Q: What does revPBE+D3(BJ) give for HAuO2 (space group Pmn2_1, No. 31) (at p = 10 GPa)?
A: The density of states within about 0.2 eV of the Fermi energy is 0.371 states/eV per atom.

Task: estimate the DFT (PBEsol) result for MnCoSe (space group F-43m, No. 216) (remark: without LO-TO splitting).
Answer: ω_max(Γ) 259 cm^-1

Q: What does DFT (PBEsol) give for AgInAsCl (space group P3m1, No. 156) ((0001) biaxial strain, ε = +2%) (remark: without LO-TO splitting)?
A: The ω_max(Γ) is 224 cm^-1.

Task: estimate the DFT-LDA result for CoNiCuAl (space group I-4m2).
Answer: net spin moment 0.16 μ_B/atom

Q: What does DFT (PBE) give for ordered Cd0.5Hg0.5InAlO4 (space group Pm, No. 6) ((001) biaxial strain, ε = -2.4%)?
A: The a is 5.665 angstrom, the lattice constant b is 3.272 angstrom, the unit-cell edge length c is 9.578 angstrom, the ρ is 6.915 g cm⁻³, the average distance from each atom to its closest neighbor is 2.016 angstrom and the shortest In–neighbor distance in the first coordination shell is 2.161 angstrom.

Q: What does DFT-LDA give for K2NiAs2 (space group Cmcm, No. 63) ((100) biaxial strain, ε∥ = +2.4%, ε⊥ = 0)?
A: The average distance from each atom to its closest neighbor is 2.689 angstrom, the shortest K–neighbor distance in the first coordination shell is 3.190 angstrom and the longest K–X distance (X = first-shell neighbor) is 4.051 angstrom.

Q: What does PBE+D3(BJ) give for YLuCl6 (space group C2, No. 5) (uniaxially strained by +1% along [100], zero transverse strain) (remark: without LO-TO splitting)?
A: The ω_max(Γ) is 261 cm^-1.

Q: What does DFT (PBEsol) give for rutile SnO2 (space group P42/mnm) (+1% biaxial strain in the (001) plane)?
A: The lowest Γ-point phonon frequency excluding acoustic modes (imaginary reported as negative) is 111.3 cm^-1.

Task: estimate the DFT (PBEsol) result for ordered LiCd0.5Zn0.5F3 (space group R3, No. 146) (uniaxially strained by +2.4% along [11-20], zero transverse strain).
Answer: average distance from each atom to its closest neighbor 1.986 angstrom, shortest Zn–neighbor distance in the first coordination shell 2.013 angstrom and longest Zn–X distance (X = first-shell neighbor) 2.099 angstrom

Task: estimate the PET-OMAD-S (machine-learned potential) result for GeBi2Se2Te2 (space group Imm2, No. 44) (remark: without LO-TO splitting).
Answer: ω_max(Γ) 175 cm^-1

Task: estimate the PBE+D3(BJ) result for MgSn5O6 (space group P4mm, No. 99).
Answer: conduction-band effective mass 0.35 m_0

Experimentally, unstrained RbZn4As3 (P4/mmm) has a band gap of 0.58 eV (polycrystal, Arrhenius fit of intrinsic resistivity above 595 K).
Q: What does rev-vdW-DF2 give for RbZn4As3 (space group P4/mmm, No. 123) (+0.8% strain applied along the [110] axis)?
A: The calculated E_gap is 0.00 eV.

Task: estimate the DFT (PBEsol) result for ordered Bi2Se1.5Te1.5 (space group C2, No. 5).
Answer: cell volume per atom 30.7 Å³/atom

Experimentally, CrFeAs (P-62m) has an ordered moment of 1.11 μB (single crystal, for Cr, 2.5 K, single-crystal neutron diffraction).
Q: What does AM05 give for CrFeAs (space group P-62m, No. 189) (remark: not the ground state)?
A: The density of states within about 0.2 eV of the Fermi energy is 1.119 states/eV per atom, the spin polarization around the Fermi energy is 30.79 % and the maximum atom-resolved spin moment is 2.346 μ_B.

Task: estimate the PET-MAD-S 1.6 (machine-learned potential) result for Al5Sb3As2 (space group I-4m2).
Answer: bulk modulus K 57 GPa

Q: What does Stillinger-Weber (force field) give for Cd3ZnSe2Te2 (space group Cm) (-1% uniaxial strain along [001])?
A: The total energy per atom referenced to zero strain is 0.612 meV atom⁻¹ and the uniaxial stress σ (positive in tension) is -0.661 GPa.

Q: What does LAK give for AgHP2O6 (space group R32)?
A: The calculated E_gap is 0.00 eV.

Task: estimate the PBE0 result for AlB3N4 (space group P-6m2, No. 187).
Answer: calculated E_gap 4.39 eV

Q: What does DFT (PBE) give for MgGeP2 (space group I-42d)?
A: The lowest Γ-point phonon frequency excluding acoustic modes (imaginary reported as negative) is 106.0 cm^-1, the mean electronic dielectric constant ε∞ is 9.544 and the mean long-wavelength refractive index is 3.089.

Q: What does DFT-LDA give for Mg3Pd3As4 (space group P-43m)?
A: The calculated E_gap is 0.00 eV.

Q: What does DFT (PBE) give for cobalt aluminide (space group P6_3/mmc, No. 194) (AFM, alternating (0001) planes)?
A: The density of states within about 0.4 eV of the Fermi energy is 0.824 states/eV per atom and the maximum atom-resolved spin moment is 0.670 μ_B.

Q: What does HSE06 hybrid DFT give for Sn2ZrSiGe4 (space group Pm, No. 6)?
A: The calculated E_gap is 0.38 eV.

Experiment gives CdO (Fm-3m) a volume of 12.95 Å³/atom (diffraction).
Task: estimate the DFT (PBEsol) result for cadmium oxide (space group Fm-3m, No. 225).
Answer: cell volume per atom 13.0 Å³/atom

Task: estimate the GLLB-SC result for Ge8S3Se4Te (space group Pm).
Answer: calculated lowest direct bandgap 1.286 eV